Simulation summary

Within PBE+D3(BJ), VSnSe4 in #10 is found to have a unit cell dimension a of 5.684 Å, a lattice constant b of 3.559 Å, a c-axis length of 6.647 Å, a crystallographic density Dx of 6.000 g/cc, a mean nearest-neighbor separation of 2.539 Å and a β angle of the conventional unit cell of 91.74 deg.
Within HSE06 hybrid DFT, InMnO3 in #194 (-2.4% biaxial strain parallel to (0001), zero out-of-plane strain) (remark: not the ground state) is found to have a maximum spin magnetic moment on a single atom of 3.273 μB. Measurements on InMnO3 (P63cm) find an ordered moment of 3.25 μB (for Mn, at 1.5 K, by neutron diffraction, on a powder).
TiCoCuAl in #99 (+1% uniaxial deformation along [100]) was studied in PET-OMAD-S (machine-learned potential), where its elastic strain energy equals 0.396 meV per atom and its uniaxial stress (tension positive) equals 0.980 GPa.
TiTaC2 in #160 was studied in DFT (PBE), where its volume equals 13.7 Å³/atom.
Within EAM (force field), WAg in Cmmm (remark: doubtful: the cell is unstable against strain in DFT) is found to have a modulus of rigidity (Hill average) of 64.29 GPa, a Hill-averaged Young's modulus of 174.8 GPa, a ν (Hill average) of 0.359, a longitudinal sound velocity vl (polycrystalline) of 4.539 km s⁻¹, a vt (polycrystal) of 2.126 km s⁻¹ and a Debye temperature ΘD from the average sound velocity of 277.0 K.
Li3Gd2Os in #194 was studied in PBE+U, where its maximum spin magnetic moment on a single atom equals 7.000 μB.
Within PBE+D3(BJ), TaWSe4 in #187 ((0001)-plane biaxial strain: +1.5%) is found to have an ε⊥ (normal to the (0001) plane) of -0.944 %.
Within PET-OMat-S+D3(BJ) (machine-learned potential), Lu2ZnS4 in #227 (remark: without LO-TO splitting) is found to have an ω_max(Γ) of 359 1/cm.
Within MACE-MPA-0 (machine-learned potential), Al3PAsSb in #44 is found to have a modulus of rigidity (Hill average) of 33.51 GPa, a Hill-averaged Young's modulus of 87.29 GPa, a ν (Hill average) of 0.302, an empirical Vickers hardness estimate of 5.061 GPa, a longitudinal sound velocity vl (polycrystalline) of 5.791 km s⁻¹ and a vt (polycrystal) of 3.083 km s⁻¹.
SnPtTe4 in #10 (-1.2% uniaxial deformation along [010]) was studied in DFT (PBEsol), where its density of states N(E) averaged over approximately EF ± 0.2 eV equals 0.381 states/eV per atom, its elastic strain energy equals 0.969 meV per atom and its uniaxial stress (tension positive) equals -0.889 GPa.
cubic zirconium dioxide was studied in PBEsol0, where its calculated lowest direct band-gap energy E_dir equals 6.052 eV. Measurements on ZrO2 (monoclinic, P21/c) find a smallest direct gap of 5.3 eV (electron energy loss spectroscopy).
FeRuCo6Si8 in R3 was studied in DFT (PBE) (remark: doubtful: it includes the strain energy of another functional's geometry), where its formation energy from the elements equals -0.54 eV per atom.
Within PET-OMat-S (machine-learned potential), AsAl2BN4 in #6 is found to have a bulk modulus K of 178 GPa.
BaTaO3 in Pm-3m (on the lattice of BaPaO3) was studied in MACE-MPA-0 (machine-learned potential), where its modulus of rigidity (Hill average) equals 33.44 GPa, its Hill-averaged Young's modulus equals 78.77 GPa, its elastic stiffness constant C11 equals 66.45 GPa, its elastic stiffness constant C12 equals 27.85 GPa, its elastic stiffness constant C44 equals 48.32 GPa and its ν (Hill average) equals 0.178.
Within revTPSS, La2RuAlO6 in #87 is found to have a magnetic moment per atom of 0.10 μB/atom.
Within DFT (PBEsol), w-BN in P63mc is found to have a volume of 5.9 Å³/atom. In experiments on BN (F-43m), the volume is 5.91 Å³/atom (diffraction).
Sr4Co6O13 in #42 was studied in PBE+U, where its volume equals 17.2 Å³/atom.
Within DFT (PBEsol), LaZn5 in #191 ((0001)-plane biaxial strain: -0.8%) is found to have a density of states N(E) averaged over approximately EF ± 0.2 eV of 0.378 states/eV per atom and a mean in-plane stress (negative in compression) of -1.296 GPa.
Within PBE+D3(BJ), AlB3N2P2 in #44 (remark: without LO-TO splitting) is found to have an ω_max(Γ) of 1201 1/cm.
A two-dimensional structure of LiBiCl4 (-1.5% in-plane biaxial strain) was studied in HSE06@PBE, where its calculated bandgap energy equals 3.90 eV.
VZr in Pm-3m was studied in DFT (PBEsol), where its unit cell dimension a equals 3.318 Å, its crystallographic density Dx equals 6.465 g/cc, its mean nearest-neighbor separation equals 2.873 Å, its smallest first-neighbour distance of vanadium equals 2.873 Å and its largest V–ligand distance in the first coordination shell equals 2.873 Å.
Ge3Si3N8 in P-6 was studied in DFT (PBEsol) (remark: doubtful), where its reciprocal of the direction-averaged inverse hole effective mass equals 4.793 mₑ.
SrGa2In2 in #44 (lattice fixed to that of SrGa2Al2) was studied in DFT (PBE), where its density of states N(E) averaged over approximately EF ± 0.2 eV equals 0.207 states/eV per atom.
Within DFT (PBE), CaCdF4 in R-3m is found to have a crystallographic density Dx of 4.548 g/cc, a mean nearest-neighbor separation of 2.382 Å, a unit cell dimension a of 3.888 Å, a c-axis length of 19.12 Å and an average nearest-neighbor distance at the 8-coordinate Ca site of 2.384 Å.
Within PBE0@PBE, ordered Ga0.5Al0.5Sb in #160 (-1.5% uniaxial deformation along [11-20]) is found to have a calculated bandgap energy of 1.56 eV.
Within vdW-DF2, C in Fd-3m is found to have a volume of 6.1 Å³/atom. As measured, it has a volume of 5.67 Å³/atom (293 K, diffraction).
Within GFN1-xTB (tight binding), Ge3C in #164 (remark: without LO-TO splitting) is found to have an ω_max(Γ) of 674 1/cm.
Within DFT (PBEsol), cinnabar-type cadmium telluride is found to have a modulus of rigidity (Hill average) of 17.28 GPa, a Hill-averaged Young's modulus of 46.19 GPa, a total energy per atom referenced to the wurtzite (B4) structure of 79.09 meV per atom, a ν (Hill average) of 0.337, a longitudinal sound velocity vl (polycrystalline) of 3.271 km s⁻¹ and a vt (polycrystal) of 1.623 km s⁻¹. Experimentally, CdTe (F-43m) has a shear modulus of 13.9 GPa (polycrystal), a Young's modulus of 36.5 GPa and a Poisson's ratio of 0.4. Experimentally, CdTe (zincblende, F-43m) has a longitudinal speed of sound of 3.4 km/s (300 K) and a transverse speed of sound of 1.7 km/s (300 K).
Within Stillinger-Weber (force field), a two-dimensional structure of ordered W0.5Mo0.5S2 (-0.75% in-plane biaxial strain) is found to have an elastic strain energy of 1.450 meV per atom and an avg. in-plane σ2D (tension > 0) of -1.126 N/m.
WPb2 in P6222 was studied in DFT (PBEsol), where its N(EF) equals 0.696 states/eV per atom.
Within DFT (PBE), L21-TiNi2Al is found to have a calculated bandgap energy of 0.00 eV. In experiments on it, the band gap is 0 eV (Heusler, a metal, no gap).
Within HSEsol, LiNiP2O7 in #5 ((100)-plane biaxial strain: -1.6%) is found to have a calculated bandgap energy of 1.67 eV.